* GaSb, slab model of the (110) surface, ~9 Å thick, outermost Sb replaced by As: HSE06@PBE electron affinity 4.0 eV
* (101̄0)-oriented hexagonal MnNbC₂ surface (space group P6₃/mmc), 12.2-Å-thick slab: MACE-MPA-0 (machine-learned potential) surface energy 1.1 J/m²
* (110)-oriented orthorhombic AgCdIn surface (space group Fmmm), 7.0-Å-thick slab: AM05 calculated band gap 0.0 eV
* cubic Ca₂Si: MACE-MPA-0+D3(BJ) (machine-learned potential) bulk modulus 49 GPa
* CeNiAs (space group P63/mmc): SevenNet-0 (machine-learned potential) (remark: without LO-TO splitting) highest zone-center phonon frequency 249 cm⁻¹
* rhombohedral LaYGeI₂ (space group R3m), two-dimensional (2D) nanosheet, 2-layer slab: GGA-PBE (remark: doubtful: the gap is so narrow that the bands may be crossed or inverted) calculated band gap 0.1 eV
* α-FeSi₂, neutral B interstitial, 24 atoms per supercell: r²SCAN density of states within about 0.4 eV of the Fermi level 0.335 states/eV per atom, spin polarisation near the Fermi level 28.58 %, largest spin moment on one atom 0.999 μB
* tetragonal Tl₂FeGeTe₄ (space group I4̄2m): SevenNet-l3i5 (machine-learned potential) lowest optical phonon at the zone centre (negative if imaginary) 16.83 cm⁻¹
* monoclinic SiP (space group C2/m), two-dimensional (2D) nanosheet, 2-layer slab: HSE06@PBE calculated smallest direct gap 2.049 eV [expt.: bulk SiP (Cmc21): band gap = 1.71 eV]
* orthorhombic Cd₂SeTe (space group Pmn2₁): GGA-PBEsol formation energy -0.5 eV per atom
* (112̄0)-oriented trigonal Ga₂NAs surface (space group P3m1), 3.6-Å-thick slab: PET-OMAD-S (machine-learned potential) surface energy 0.2 J/m²
* (001)-oriented monoclinic GeSi₃ surface (space group P2/m), 13.4 Å slab, dangling bonds saturated with H: GGA-PBEsol distance between the film's outermost nuclei other than H 11.10 Å, shortest distance between two atoms other than H 2.335 Å
* trigonal PtSeTe (space group P3m1), neutral Te vacancy, 27 atoms per supercell: r2SCAN+D3(BJ) density of states within about 0.4 eV of the Fermi level 0.359 states/eV per atom
* (112̄0)-oriented trigonal GaAlAsSb surface (space group P3m1), 10.6-Å-thick slab: PBE+D3(BJ) ionization potential 4.7 eV
* NiIBr, two-dimensional (2D) nanosheet: HSE (remark: doubtful) ionization potential 6.0 eV
* trigonal CdMnTe₂ (space group P3̄m1): MACE-MPA-0 (machine-learned potential) (remark: not the ground state) shear modulus (Hill average) 11.97 GPa, Young's modulus (Hill average) 33.18 GPa, elastic constant C11 64.35 GPa, elastic constant C12 40.70 GPa, elastic constant C13 38.48 GPa, elastic constant C33 70.22 GPa